Computed values

| formula | symmetry | case | functional | remark | result | observed |
|---|---|---|---|---|---|---|
| Li$_{2}$O$_{6}$SbTa | R$\bar{3}$, no. 148 | - | AM05 | - | Debye temperature (elastic) 585.6 K | - |
| Co$_{3}$Cr$_{3}$Ir$_{2}$ | P$\bar{6}$m2, no. 187 | (0001) in-plane biaxial strain of -0.8% | r2SCAN | - | mean atomic volume 11 Å^3/atom | - |
| tetragonal barium titanate | P4mm, no. 99 | - | PBE | without LO-TO splitting | top zone-centre optical mode 574 1/cm | highest zone-centre phonon = 515 cm⁻¹ (single crystal, Raman) |
| S$_{5}$Ta$_{2}$ | Cmmm, no. 65 | at p = 3 GPa | r2SCAN | - | mean atomic volume 24 Å^3/atom | - |
| FePt | P4/mmm, no. 123 | - | PBE | - | magnetic moment 1.4 μB/atom | Fe0.5Pt0.5 (alloy, Fm-3m): saturation moment per atom = 1.48 μB (4.2 K, magnetization) |
| BiPbZn$_{2}$ | Pm, no. 6 | - | revPBE | - | mean atomic volume 25 Å^3/atom | - |
| rhombohedral KNbO3 | R3m | -0.8% uniaxial strain along [11-20] | PBE | - | mean atomic volume 13 Å^3/atom | unstrained KNbO3 (P4mm): volume = 12.98 Å³/atom (diffraction) |
| scandium tantalate (ScTaO$_{4}$) | P$\bar{4}$m2, no. 115 | - | GW (G0W0 from PBE) | - | calculated band-gap energy 3.8 eV | - |
| Br$_{2}$ClCsSc | P4/mmm, no. 123 | (110) in-plane biaxial strain of +2.25% | PBEsol | - | density of states within about 0.2 eV of the Fermi energy 0.553 states/eV per atom; strain energy 5.076 meV/atom; mean in-plane stress σ$_{∥}$ (positive = tensile) 1.259 GPa | - |
| Al$_{4}$C$_{5}$Zr$_{2}$ | R$\bar{3}$m, no. 166 | (0001) in-plane biaxial strain of +0.75% | r2SCAN | - | (0001) out-of-plane strain -0.295 % | - |
| B$_{8}$FeMo | C2/m, no. 12 | - | PET-OMat-S (machine-learned potential) | - | formation energy per atom -0.1 eV atom⁻¹ | - |
| In2GaAlN4 | P3m1 | - | PBE | - | bulk modulus B$_{0}$ 145 GPa | - |
| hcp palladium | - | - | PBE | doubtful | D(E$_{F}$) 2.636 states/eV per atom | - |
| CsCl-type FeTi | - | (001) in-plane biaxial strain of +2.4% | PET-OMat-S (machine-learned potential) | without LO-TO splitting | top zone-centre optical mode 216 1/cm | - |
| Mg-Ce-Cu compound Mg2CeCu9 | P63/mmc, #194 | -1% biaxial strain in the (11-20) plane | LDA | - | cell length a 4.876 Å; c-axis length 15.58 Å; density ρ 7.802 g/cm3; average nearest-neighbor distance 2.489 Å; smallest first-neighbour distance of cerium 2.808 Å; longest center-to-vertex distance in the Ce coordination polyhedron 3.404 Å | unstrained Mg2CeCu9 (hexagonal, ordered CeNi3-derived, P63/mmc): a = 5.05, c = 16.29 Å (300 K, powder x-ray diffraction) |
| O$_{2}$SnZn | P4mm, no. 99 | - | r2SCAN+D3(BJ) | - | formation energy per atom -1.3 eV atom⁻¹ | - |
| MoPtS$_{4}$ | P2/m, no. 10 | at p = 1 GPa | PBEsol | - | density of states within about 0.2 eV of the Fermi energy 0.560 states/eV per atom | - |
| Cu4ICl3 | P-43m | -3% biaxial strain in the (111) plane | GFN1-xTB (tight binding) | - | lowest q = 0 optical phonon frequency ν$_{opt}$ (minus sign if imaginary) 56.11 1/cm | - |
| monoclinic In3AlGaN2P3 | Cm | - | SevenNet-l3i5 (machine-learned potential) | - | formation energy per atom -0.2 eV atom⁻¹ | - |
| PtS$_{2}$Se$_{2}$Sn | C2/m, no. 12 | - | PBE+D3(BJ) | - | average distance from the Sn site to its 6 nearest neighbors 2.629 Å | - |
| Ge$_{4}$Si$_{3}$Sn | P3m1, no. 156 | - | PBE | doubtful | density of states within about 0.2 eV of the Fermi energy 0.033 states/eV per atom | - |
| fct CoPt | - | FM | PBE | - | mean atomic volume 13 Å^3/atom | CoPt (P4/mmm): volume = 13.34 Å³/atom (diffraction) |
| InN$_{4}$Sc$_{2}$Y | Pmm2, no. 25 | - | r2SCAN | - | formation energy per atom -1.6 eV atom⁻¹ | - |
| C15 CaPd2 | Fd-3m | - | PBE | - | density of states within about 0.2 eV of the Fermi energy 0.573 states/eV per atom; Hill shear modulus 37.53 GPa; E$_{VRH}$ 99.31 GPa; elastic tensor component C$_{11}$ 130.9 GPa; elastic tensor component C$_{12}$ 74.90 GPa; elastic tensor component C$_{44}$ 45.68 GPa | - |